When Rb6Tl3As2P (C2) is calculated with PBEsol, the transverse sound velocity vt of the polycrystalline aggregate is 1.216 km/s and the Debye temperature from elastic constants is 120.2 K.
When monoclinic Cu2CrGaO4 (C2/m) is calculated with LDA, the calculated width of the largest electronic gap close to EF is 1.010 eV and the calculated ε(lowest unoccupied) − ε(highest occupied) is 1.010 eV. As measured, CuGa0.5Cr0.5O2 (alloy, rhombohedral delafossite, R-3m) has an optical gap of 3.2 eV (film, 10 K, UV-Vis transmittance).
When a (010)-oriented surface of orthorhombic Co5CuAl6 (Cmmm) (film 12.1 angstroms in thickness) is calculated with r2SCAN, the calculated band gap is 0.00 eV.
We ran HSE06 on a (010)-oriented surface of orthorhombic WSi2C3 (Imm2) (film 9.6 angstroms in thickness) (remark: doubtful: it includes the strain energy of another functional's geometry) and found that its surface energy per unit area is 1.33 J/m^2.
When Se substituting for In in InN (F-43m) (1 in 16) is calculated with r2SCAN, the lattice constant a is 5.010 Å, the average bond length at the dopant site (4 nearest neighbors) is 2.129 Å and the relative variation of the volume per atom is 0.601 %.
We ran r2SCAN on a (0001)-oriented surface of trigonal Ni3Cu2Al (P-3m1) (film 12.3 angstroms in thickness) and found that its N(E) within ~0.2 eV of EF is 0.875 states/eV per atom.
When Ti2V2C3N (R-3m) is calculated with SevenNet-l3i5 (machine-learned potential), the lowest zone-center optical phonon frequency (negative if imaginary) is 122.2 cm-1.
When cubic AgSnBi (F-43m) is calculated with LAK, the N(E) within ~0.4 eV of EF is 0.335 states/eV per atom.
When a (100) thin film of Mg2TaN3 (thickness ≈ 10 Å, indexed as {11-20} in the underlying hexagonal cell) is calculated with vdW-DF, the calculated band gap is 2.92 eV.
When substitutional Mn on the Sc site (Mn_Sc) (14-fold site) in orthorhombic Mg5Sc3 (Cmmm) (1 out of 12) is calculated with optPBE-vdW, the N(E) within ~0.4 eV of EF is 0.890 states/eV per atom, the spin polarisation in the vicinity of the Fermi level is -2.36 % and the maximum site-projected spin moment is 3.708 μ_B.
We ran GAM on the (10-10) surface of Ti3MoRh2 (P-3m1) (11.3 Å film) and found that its work function φ is 3.48 eV.
When substitutional N on the O site (N_O) (next to 1 Ge, 1 Hf and 1 Sn) in monoclinic HfSnGe2O8 (C2/m) (1 out of 24) is calculated with HSE12s, the calculated width of the largest electronic gap close to EF is 3.527 eV, the calculated ε(lowest unoccupied) − ε(highest occupied) is 3.527 eV, the total spin moment ms of the cell is 1 μ_B and the maximum site-projected spin moment is 0.710 μ_B.
When a (11-20)-oriented surface of rhombohedral LaHfAs2 (R-3m) (film 10.0 angstroms in thickness) is calculated with r2SCAN, the nearest-neighbor distance averaged over all atoms is 2.722 Å, the slab thickness between the outermost nuclei is 8.258 Å and the minimum nearest-neighbour distance is 2.541 Å.
We ran r2SCAN on a (100)-oriented surface of tetragonal CuIn5 (I4/mcm) (film 10.4 angstroms in thickness) and found that its work function φ is 4.11 eV.
We ran PET-OMat-S (machine-learned potential) on hexagonal Sc3RuRh2Ga3 (P-62m) and found that its bulk modulus is 117 GPa.
When a (10-10)-oriented surface of trigonal IrPt2 (P-3m1) (film 7.2 angstroms in thickness) is calculated with LDA (remark: doubtful: it includes the strain energy of another functional's geometry), the surface energy per unit area is 2.51 J/m^2.
We ran r2SCAN on hexagonal LiBa2AgP2 (P-6m2) and found that its volume is 25.9 Å3/atom.
When Co substituting for Fe in FePt2Ni (P4/mmm) (12.5% Co) is calculated with PBEsol, the N(E) within ~0.4 eV of EF is 0.990 states/eV per atom, the spin polarisation in the vicinity of the Fermi level is -49.56 %, the total spin moment ms of the cell is 36.2 μ_B and the maximum site-projected spin moment is 3.166 μ_B.
We ran HSE06 on a (110) thin film of Ni2AgSi (~8 Å thick, indexed on the ordered crystal's axes, outermost Ag replaced by Cu) and found that its work function φ is 4.58 eV.
We ran PBEsol on orthorhombic LiAlSi2O6 (C222) and found that its volume is 13.2 Å3/atom. When LiAlSi2O6 (C2/c) is measured, the volume is 9.72 Å³/atom (diffraction).
We ran r2SCAN on a sheet of HfSn4S9Se and found that its ionization energy is 6.52 eV.
We ran HSE06 on neutral Pt on the Al site (Pt_Al) in tetragonal PtPdAgAl (P4mm) (32 atoms/cell) and found that its N(E) within ~0.4 eV of EF is 0.218 states/eV per atom.
We ran r2SCAN on substitutional S on the P site (S_P) in rhombohedral Ba2AuP (R3m) (1 out of 7) (remark: doubtful) and found that its total spin moment ms of the cell is 0.241 μ_B and its maximum site-projected spin moment is 0.010 μ_B.
When substitutional Ta on the Zr site (Ta_Zr) in tetragonal Zr2MnIr2NiAl2 (P-4m2) (1 out of 8) is calculated with HSE06 (remark: doubtful: it includes the strain energy of another functional's geometry), the ΔE_sub is -0.06 eV.